DFT results

r²SCAN+D4 run on Ag4In (I4/m) finished: volume = 17.9 Å³/atom
DFT (PBEsol) run on Mg3ZnSTe3 (R3m) (remark: without LO-TO splitting) finished: highest zone-center phonon frequency = 297 cm-1
DFT (r2SCAN) run on YSc2Ni3 (P4/mmm), on the lattice of YSc2Pd3 finished: density of states within about 0.2 eV of the Fermi level = 0.735 states/eV per atom, Drude plasma energy (mean over directions) = 5.280 eV, Drude plasma energy (in the basal plane) = 5.455 eV, Drude plasma energy (along c) = 4.911 eV, resistivity times mean free path, ρλ (mean over directions) = 9.323 10⁻¹⁶ Ω m², resistivity times mean free path, ρλ (in the basal plane) = 9.120 10⁻¹⁶ Ω m²
rigid-ion Morse (force field) run on SrCa3O4 (Pm-3m), +1% biaxial strain in the (001) plane finished: energy relative to the unstrained cell = 2.223 meV/atom, mean in-plane stress, positive in tension = 2.390 GPa
DFT (PBEsol) run on Ba2HfS4 (I4/mmm), biaxial ε_∥ = -2.25%, (001) plane finished: energy relative to the unstrained cell = 13.15 meV/atom, mean in-plane stress, positive in tension = -3.716 GPa
PET-OMat-S (machine-learned potential) run on ZrSiC2 (P63mc) finished: formation energy = 0.03 eV/atom
DFT (r2SCAN) run on ScIn2GaN4 (C2/m) finished: density = 7.157 g/cm³, mean distance to the nearest neighbour = 2.218 Å, lattice constant a = 10.60 Å, lattice constant b = 3.203 Å, lattice constant c = 5.554 Å, β of the conventional cell = 99.75 °
MACE-MPA-0 (machine-learned potential) run on LaIrCoO6 (P312) (remark: without LO-TO splitting) finished: highest zone-center phonon frequency = 618 cm-1
PET-OMAD-S (machine-learned potential) run on CaBe2P2 (P-3m1) finished: volume = 15.6 Å³/atom
DFT (PBEsol) run on copper thiophosphate (Cu3PS4) (Pmn2_1), biaxial ε_∥ = -0.8%, (001) plane (remark: doubtful) finished: mean electronic relative permittivity = 10.22, long-wavelength refractive index (mean over directions) = 3.196
WC run on KRb3Pt2H4 (P-4m2), -0.8% axial strain in the [100] direction finished: volume = 25.2 Å³/atom
WC run on stannite Cu2HgSiTe4 finished: volume = 28.2 Å³/atom
mTASK run on Al2S2ClBr (Cm), biaxial ε_∥ = +1.2%, (010) plane finished: theoretical smallest direct gap = 5.341 eV
hybrid DFT (HSE06) run on Cu2ZnSiS2Se2 (Fmm2) finished: lowest optical phonon at the zone centre (negative if imaginary) = 72.13 cm⁻¹
DFT (PBEsol) run on Nb3Se (Pm-3n) finished: formation energy = -0.25 eV/atom
LAK run on Pt2MgGa (P4/mmm) (remark: doubtful) finished: mean Fermi velocity = 8.314 10⁵ m/s
r²SCAN+rVV10 run on Zr2AgIn (P4/mmm) finished: density of states within about 0.2 eV of the Fermi level = 0.768 states/eV per atom, mean Fermi velocity = 3.649 10⁵ m/s
optPBE-vdW run on CuSc4C2S (P-6m2) finished: density of states within about 0.2 eV of the Fermi level = 0.491 states/eV per atom
DFT (PBEsol) run on KCa2InI6 (R3) finished: volume = 41.9 Å³/atom
DFT (PBEsol) run on Rb2LiAlF6 (P-3m1), -2% biaxial strain in the (11-20) plane (remark: without LO-TO splitting) finished: highest zone-center phonon frequency = 713 cm-1
PET-OMat-S (machine-learned potential) run on Ti2Ga (P-62m) finished: formation energy = -0.27 eV/atom; vs lab value: Ti2Ga (P63/mmc): formation enthalpy = -117 kJ/mol (give or take 0.015, by high-temperature direct synthesis calorimetry)
DFT (r2SCAN) run on TiNiCo5 (P4/mmm), in the unit cell of TiNiPt5 (remark: doubtful) finished: density of states within about 0.2 eV of the Fermi level = 1.014 states/eV per atom, spin polarisation near the Fermi level = -59.11 %, largest spin moment on one atom = 1.978 μB
DFT (PBEsol) run on SnSi3CGe3 (Amm2) finished: lattice constant a = 3.653 Å, lattice constant b = 8.222 Å, lattice constant c = 9.801 Å, density = 4.883 g/cm³, mean distance to the nearest neighbour = 2.228 Å
MACE-MPA-0 (machine-learned potential) run on VSi (P2_13) finished: lowest optical phonon at the zone centre (negative if imaginary) = 137.9 cm⁻¹
DFT (r2SCAN) run on MgBe2Sb2 (P-3m1) finished: lowest optical phonon at the zone centre (negative if imaginary) = 51.43 cm⁻¹
DFT (r2SCAN) run on wurtzite BeO (P63mc), +4.5% shear strain between [1-100] and [11-20] finished: mean distance to the nearest neighbour = 1.630 Å, shortest distance from Be to its first shell of neighbours = 1.630 Å, longest distance from Be to its first shell of neighbours = 1.657 Å
hybrid DFT (HSE06) run on V5Mo2 (R-3m), in the unit cell of Nb5Mo2 finished: density of states within about 0.2 eV of the Fermi level = 0.943 states/eV per atom
MACE-MPA-0 (machine-learned potential) run on Ti2AlCu (P4/mmm) finished: formation energy = -0.23 eV/atom
DFT (r2SCAN) run on TiTaAuC (R3m) finished: resistivity from phonons at 300 K (in the basal plane) = 28.60 μΩ cm, resistivity from phonons at 300 K (along c) = 83.10 μΩ cm, electron-phonon coupling constant λ = 0.195, electrons' mean free path at 300 K = 9.665 nm
DFT (LDA) run on ZnHfN2 (I41/amd) finished: volume = 10.8 Å³/atom
DFT (PBEsol) run on Mg2HfZr7Zn2 (I4mm) finished: longitudinal speed of sound in a polycrystal = 4.308 km/s, transverse speed of sound in a polycrystal = 2.203 km/s, elastic Debye temperature = 266.4 K
PET-OMat-S (machine-learned potential) run on Cd4S2SeTe (C2/m) finished: shear modulus (Hill average) = 25.64 GPa, Young's modulus (Hill average) = 67.03 GPa, Poisson's ratio (Hill average) = 0.307, longitudinal speed of sound in a polycrystal = 3.813 km/s, transverse speed of sound in a polycrystal = 2.012 km/s, elastic Debye temperature = 233.4 K